## MgO₆Sc₂Si (P2₁/c, No. 14)
DFT-r2SCAN results
cell volume per atom: 9.4 Å^3/atom

## MgZnTiO4 (P4322)
DFT-r2SCAN results
cell volume per atom: 10.6 Å^3/atom

## Al₃LiSb₂Te₂ (F4̄3m, No. 216)
DFT-r2SCAN results
cell volume per atom: 29.5 Å^3/atom

## PbBiVO5 (P-1)
DFT-r2SCAN results
cell volume per atom: 16.2 Å^3/atom

## ordered Sr₀.₅Ca₀.₅Co₂As₂ (P4/mmm, No. 123)
DFT-r2SCAN results
cell volume per atom: 17.2 Å^3/atom

## Ca3B2O4F4 (C2)
r2SCAN+rVV10 results
cell volume per atom: 12.1 Å^3/atom

## BeHF (C2/m)
r2SCAN+rVV10 results
cell volume per atom: 10.1 Å^3/atom

## tetragonal perovskite O₃PbV
DFT-PBE results
cell volume per atom: 14.5 Å^3/atom
expt.: volume 13.53 Å³/atom (300 K, diffraction)

## ordered Na₁.₅Li₀.₅RuO₃ (C2/m, No. 12)
r2SCAN+rVV10 results
cell volume per atom: 10.4 Å^3/atom

## As₂Ba₂Cd (Cmc2₁, No. 36)
HSEsol results
cell volume per atom: 31.6 Å^3/atom
expt.: volume 32.18 Å³/atom (150 K, diffraction)

## KLi₂Sb (Fm3̄m, No. 225)
DFT-PBE results
cell volume per atom: 23.5 Å^3/atom

## EuIn (Pm-3m)
DFT-r2SCAN results
cell volume per atom: 30.6 Å^3/atom

## Mn₄O₁₆Ti₇ (P1̄, No. 2)
r2SCAN+U+rVV10 results
cell volume per atom: 11.7 Å^3/atom

## GaGeY₃ (Pnma, No. 62)
DFT-r2SCAN results
cell volume per atom: 24.9 Å^3/atom

## K₂Pt₃S₈Si₂ (C2/m, No. 12)
r2SCAN+rVV10 results
cell volume per atom: 24.3 Å^3/atom

## F₆InNaNi (P321, No. 150)
r2SCAN+U results
cell volume per atom: 13.2 Å^3/atom